First-principles data

Task: estimate the r2SCAN meta-GGA result for Ca3ZnTe4 (P-43m).
Answer: high-frequency dielectric constant ε∞ 4.72

Q: What does Meep, on r²SCAN give for Pd2Bi (Cmc21)?
A: The contrast for dense lines and spaces on the mask is 94.6 % and the two-pitch best-focus delta of the mask is 9.3 nm.

Task: estimate the Boltzmann equation in r²SCAN result for ordered Mg0.5Zn0.5Te0.5Se0.5 (Pca21) (temperature: 300).
Answer: BTE-calculated mean phonon thermal conductivity κph at room temperature using the r²SCAN functional 8.67 W/mK, 300 K lattice thermal conductivity (LTC) in the lowest-κ direction from r2SCAN Boltzmann transport calculations 7.69 W/mK, ratio of maximum to minimum directional lattice thermal conductivity at room temperature from the Boltzmann transport equation with the r2SCAN functional 1.30, average relative linewidth ⟨Γ/ω⟩ at room temperature from the r2SCAN phonon Boltzmann equation 0.87 % and off-diagonal share of the lattice thermal conductivity at room temperature from r2SCAN Boltzmann transport 1.21 %

Task: estimate the r²SCANh result for CuAlSnSe4 (I-4).
Answer: ΔHf -0.65 eV atom⁻¹

Task: estimate the HSE06 hybrid DFT result for Li2SnSe3 (Cc).
Answer: calculated minimum direct energy gap 2.36 eV and calculated SOC-corrected band gap 2.26 eV

Q: What does Boltzmann equation in the hybrid HSE06, with Pt's mass set to 51 give for PtVO4 (Cmmm) (temperature: 300, mass of: Pt, mass: 51.0)?
A: The average phonon linewidth-to-frequency ratio at room temperature from the HSE06 Boltzmann transport equation with the mass of one element altered is 1.03 %, the wave-like tunneling fraction of κL at room temperature from the HSE06 Boltzmann transport equation with one element's atomic mass altered is 0.57 %, the four-phonon scattering fraction for heat-carrying phonons at room temperature (BTE, HSE06, one element's mass changed) is 5.7 % and the phonon mean free path at 50% cumulative lattice thermal conductivity at room temperature (BTE, HSE06, one element's mass changed) is 66.0 nm.

Q: What does Boltzmann equation in r²SCAN+rVV10 give for lithium metaborate (LiBO2) (I-42d)?
A: The off-diagonal share of the lattice thermal conductivity at room temperature from r2SCAN Boltzmann transport is 1.00 %, the ratio of maximum to minimum directional lattice thermal conductivity at room temperature from the Boltzmann transport equation with the r2SCAN functional is 1.10, the 300 K lattice thermal conductivity (LTC) in the lowest-κ direction from r2SCAN Boltzmann transport calculations is 36.10 W/mK, the average relative linewidth ⟨Γ/ω⟩ at room temperature from the r2SCAN phonon Boltzmann equation is 0.80 % and the r²SCAN+rVV10 κl,avg at room temperature is 37.0 W/mK.

Task: estimate the r2SCAN meta-GGA result for the (001) surface of BaCu2O2 (I41/amd).
Answer: surface energy γ 0.77 J m⁻²

Q: What does DFT-LDA give for ε-iron monosilicide?
A: The shear modulus of elasticity is 158 GPa and the E is 391 GPa.
In experiments on FeSi (P213), the shear modulus is 116.5 GPa (ultrasonic interferometry with synchrotron X-rays) and the Young's modulus is 312 GPa (polycrystal, 273 K, flexural resonance).

Task: estimate the r2SCAN meta-GGA result for Fe5Ni2 (R-3m).
Answer: cell volume per atom 11.5 Å³ per atom

Task: estimate the r2SCAN meta-GGA result for a SrZn5(10-10) slab (P6/mmm).
Answer: work function φ 2.57 eV

Q: What does r2SCAN meta-GGA give for TcRu2 (Cmcm)?
A: The shear modulus of elasticity is 200 GPa and the E is 501 GPa.

Q: What does r2SCAN meta-GGA give for ZrTa2C (Cmmm)?
A: The energy width of the hyperbolic regime is 0.00 eV, the chroma in the L*a*b* color space is 2, the L* value is 78.4, the color coordinate a* is -1, the b* color value (+ yellow, − blue) is 1 and the lowest principal plasma energy is 3.38 eV.

Task: estimate the r²SCAN, of the electrons alone, at long wavelengths result for BaSb2B2O7 (R32).
Answer: optical birefringence 0.259 and refraction index 1.989

Task: estimate the r²SCAN+rVV10 result for K2Sb3S6 (C2/m).
Answer: plasma frequency for light polarized along a 2.14 eV, ωp (E ∥ b) 2.17 eV, ωp,c 0.76 eV and largest principal plasma frequency 2.17 eV

Task: estimate the r2SCAN meta-GGA result for BaLaSb (I4/mmm).
Answer: cell volume per atom 38.7 Å³ per atom